Simulation summary

With r2SCAN+D4, we obtain for In3GaAs3Bi (Amm2) a shear modulus (Hill average) of 24.64 GPa, a Young's modulus (Hill average) of 63.93 GPa, a Poisson's ratio (Hill average) of 0.297, a longitudinal speed of sound in a polycrystal of 3.755 km/s, a transverse speed of sound in a polycrystal of 2.018 km/s and an elastic Debye temperature of 218.1 K.

With GGA-PBEsol, we obtain for tetragonal BaRhAgAs$_2$ (I-4m2, no. 119) ((001)-plane biaxial strain: +1.5%) a volume of 21.6 Å³ per atom.

With rigid-ion Morse (force field), we obtain for theta-aluminum oxide ((001)-plane biaxial strain: -3%) an energy relative to the unstrained cell of 12.70 meV/atom and a mean in-plane stress, positive in tension of -6.044 GPa.

With GGA-PBE, we obtain for YPbPS (P4/mmm) a shear modulus (Hill average) of 41.33 GPa, a Young's modulus (Hill average) of 103.5 GPa, an elastic constant C11 of 130.3 GPa, an elastic constant C12 of 63.88 GPa, an elastic constant C13 of 21.04 GPa and an elastic constant C33 of 154.2 GPa.

Calculations on fluorite zirconium dioxide (6 GPa) with GGA-PBE yield a lattice constant a of 5.077 Å, a density of 6.254 g/cm³, a mean distance to the nearest neighbour of 2.198 Å, a shortest distance from Zr to its first shell of neighbours of 2.198 Å, a longest distance from Zr to its first shell of neighbours of 2.198 Å and a change in volume of -2.389 %. Experiment gives ZrO2 (cubic, Fm-3m) at ambient pressure a density of 6.09 g/cm³ (theoretical (fully dense)). Experiment gives ZrO2 (fluorite, Fm-3m) at ambient pressure a = 5.08 Å.

Calculations on 1T-tin(IV) selenide (P-3m1, no. 164) ((0001)-plane biaxial strain: +2.4%) with r2SCAN+rVV10 yield a volume of 27.0 Å³ per atom. Experiment gives unstrained SnSe2 (P-3m1) a volume of 25.64 Å³/atom (diffraction).

With LDA (VWN), we obtain for cubic germanium antimonide (Fm-3m, no. 225) a density of states at the Fermi level of 0.540 states/eV per atom and a mean Fermi velocity of 14.01 10⁵ m/s.

Calculations on monoclinic Mg$_5$ZnO$_6$ (P2/m, no. 10) with r²SCAN yield a lattice constant a of 5.154 Å, a lattice constant b of 2.978 Å, a lattice constant c of 7.289 Å, a density of 4.199 g/cm³, a mean distance to the nearest neighbour of 2.095 Å and a β of the conventional cell of 90.02 °.

With GGA-PBE, we obtain for WAlN2 (P3m1) (-1.2% biaxial strain in the (0001) plane) a density of states within about 0.2 eV of the Fermi level of 0.660 states/eV per atom and a mean Fermi velocity of 2.455 10⁵ m/s.

With GGA-PBEsol, we obtain for monoclinic BaHg$_2$Si$_2$Se$_7$ (Pc, no. 7) ((001)-plane biaxial strain: +1%) a mean electron mass of 0.28 electron masses.

Calculations on LiAg2Al (Fm-3m) with PET-MAD-S 1.6 (machine-learned potential) yield a longitudinal speed of sound in a polycrystal of 4.367 km/s, a transverse speed of sound in a polycrystal of 2.361 km/s and an elastic Debye temperature of 314.1 K.

With SevenNet-0 (machine-learned potential), we obtain for cubic ThRh$_3$ (Pm-3m, no. 221) a volume of 17.7 Å³ per atom. Measurements on it find a volume of 17.73 Å³/atom (diffraction).

Calculations on sylvite (potassium chloride) with PET-OMat-S (machine-learned potential) yield a volume of 32.5 Å³ per atom. Measurements on KCl (Fm-3m) find a volume of 30.94 Å³/atom (diffraction).

Calculations on trigonal Cd$_2$AsI (P3m1, no. 156) (+3% shear, axes [0001] and [1-100]) with PET-OMAD-S+D3(BJ) (machine-learned potential) yield an energy relative to the unstrained cell of 0.053 meV/atom and a shear stress of 0.021 GPa.

With GGA-PBE, we obtain for tetragonal KCuVN$_2$ (P-4m2, no. 115) (uniaxially strained by +1% along [110]) a net moment of 0.18 μB per atom.

With PBE+D3(BJ), we obtain for W3MoS7Se (P3m1) (-0.5% uniaxial strain along [1-100]) a lattice constant a of 3.156 Å, a lattice constant c of 24.42 Å, a density of 7.473 g/cm³, a mean distance to the nearest neighbour of 2.412 Å, a shortest distance from S to its first shell of neighbours of 2.390 Å and a longest distance from S to its first shell of neighbours of 2.410 Å.